LiPt7 [#225] / PBE / energy of formation: -0.25 eV per atom
Zr2TiN3 [#164] / PBE / energy of formation: -1.72 eV per atom
AlB2-type NbB2 [P6/mmm] / PBE / energy of formation: -0.73 eV per atom [measured: formation enthalpy -198 kJ/mol (298 K, calorimetry)]
NiRhAl2 [P4/mmm] / MACE-MPA-0 (machine-learned potential) / energy of formation: -0.86 eV per atom